First-principles data

According to rMGGAC, LiRuS3 in R-3 has a computed bandgap of 0.00 eV.
According to PBEsol, Pd3Au2Sn3 in R-3m, rhombohedral (remark: doubtful) has a DOS near EF (about ±0.2 eV) of 0.389 states/eV per atom.
At the HSEsol level, RbTaBr6 in R-3m, rhombohedral shows a computed bandgap of 2.85 eV.
At the PBEsol level, Mn2Ni3 in R-3m (-3.6% biaxial strain in the (10-10) plane) (remark: doubtful) shows a DOS near EF (about ±0.2 eV) of 1.591 states/eV per atom and a highest spin moment of any atom of 0.407 Bohr magnetons.
At the SevenNet-0 (machine-learned potential) level, Cr2Rh3Cu in P4/mmm, tetragonal shows a formation energy per atom of -0.10 eV per atom.
According to rev-vdW-DF2, ScSb3Se4Te2 in Cm, monoclinic (uniaxially strained by -3% along [010], zero transverse strain) (remark: doubtful: the gap is so narrow that the bands may be inverted) has a directional harmonic mean hole mass ⟨1/mh*⟩⁻¹ of 0.291 m₀.
According to HSE06, MnZnS2 in P3m1, trigonal (opposite spins on successive (10-11) layers) has a total magnetic moment per atom of 0.00 μB/atom.
According to LAK, Ru9Pt in P-6m2, hexagonal has a DOS near EF (about ±0.2 eV) of 0.826 states/eV per atom.
According to HSE06+D3, C6H18N8O6S2 in P-1, triclinic ((001) in-plane biaxial strain of -1.2%) has a maximum distance from N to its first-shell neighbors of 1.024 Å and an out-of-plane strain ε⊥ for the (001) orientation of 0.751 %.
At the PET-MAD-S 1.6 (machine-learned potential) level, Y5AgSe8 in I-4, tetragonal shows a V/N of 23.6 Å³/atom.
According to r2SCAN, SrFeRuO6 in P312 has a V/N of 13.1 Å³/atom.
According to r2SCAN, CuNiPt6 in I4/mmm has a V/N of 14.3 Å³/atom.
According to SevenNet-0 (machine-learned potential), AuRhO2 in P63/mmc has a V/N of 13.3 Å³/atom.
At the r2SCAN level, La3Ag3Si2Ge in P-62m, hexagonal (at the lattice parameters of Gd3Ag3Si2Ge) shows a computed bandgap of 0.00 eV.
According to HSE06, stannite-type Cu2CdSnTe4 (+1% axial strain in the [110] direction) has a computed smallest direct gap of 0.645 eV.
According to r2SCAN, Mg2HgSnSe4 in Pmm2, orthorhombic has a ΘD (elastic) of 253.8 K.
According to HSE06, C3Si in Pmma (+4.5% biaxial strain in the (001) plane, other dimensions held) has a mean NN distance of 1.742 Å, a shortest C–neighbor distance in the first coordination shell of 1.701 Å and a maximum distance from C to its first-shell neighbors of 1.860 Å.
At the PET-OMat-S (machine-learned potential) level, ZrFeGa5 in P4/mmm, tetragonal shows a formation energy per atom of -0.38 eV per atom.
According to LDA, CrPt5P in P4/mmm, tetragonal (ferromagnetically ordered) has a computed bandgap of 0.00 eV.
According to GW (G0W0 from r2SCAN), CuNbO3 in P21/c, monoclinic ((001) in-plane biaxial strain of +2%) has a computed bandgap of 1.36 eV. In the lab, unstrained CuNbO3 (C2/m) shows a band gap of 1.89 eV (powder, diffuse reflectance).
At the HSE06 level, RbHg2GaTe4 in I222, orthorhombic shows an average electron effective mass of 0.23 m₀.
At the BEEF-vdW level, TiCu2Zn in P4/mmm, tetragonal (remark: doubtful: it relaxed to a cell whose proportions differ from the given one's by over 8%) shows a formation energy per atom of -0.07 eV per atom.
According to PBEsol, CsKMoOF5 in Imm2 (+2% biaxial strain in the (010) plane) has a V/N of 19.9 Å³/atom.
At the r2SCAN level, Ca2CdO3 in P-3m1, trigonal shows a computed smallest direct gap of 3.211 eV.
According to LDA, Mn5Co in Amm2 has a V/N of 9.9 Å³/atom.
At the HSE06 level, Fe2Si in P-3m1 (+0.8% uniaxial strain along [0001]) shows a total magnetic moment per atom of 1.48 μB/atom.
At the r2SCAN+rVV10 level, MgZn2Cl6 in C2/m, monoclinic ((001) in-plane biaxial strain of -1.5%) (remark: doubtful) shows an average electron effective mass of 0.45 m₀.
According to evGW0@r2SCAN, Cd2SeS in Pmc21, orthorhombic has an E_onset (α = 10 μm⁻¹) of 3.270 eV, a power reflection coefficient at 589 nm of 20.24 %, an index of refraction n for 589 nm light of 2.615, an optical extinction coefficient at a wavelength of 589 nm of 0.216, an index of refraction n for 193 nm light of 2.069 and an optical extinction coefficient at a wavelength of 193 nm of 1.492. Measurements on Cd2SeS (alloy, P63mc) find a refractive index of 2.35 (film, transmission).
At the PET-OMat-S (machine-learned potential) level, ScTiCo2 in P4/mmm shows a wavenumber of the lowest-lying optical phonon at the Brillouin zone centre (negative if imaginary) of 140.6 cm⁻¹.
At the HSE06 level, Ag2CrO2 in P-3m1, trigonal (spin spiral with a rotation angle of 120°) shows a computed bandgap of 0.00 eV.
At the r2SCAN level, Cs2LiYI6 in Fm-3m, cubic (-1% axial strain in the [110] direction) shows a V/N of 43.0 Å³/atom.
At the r2SCAN level, CoPtNi2Si5 in Imm2, orthorhombic shows a V/N of 13.3 Å³/atom.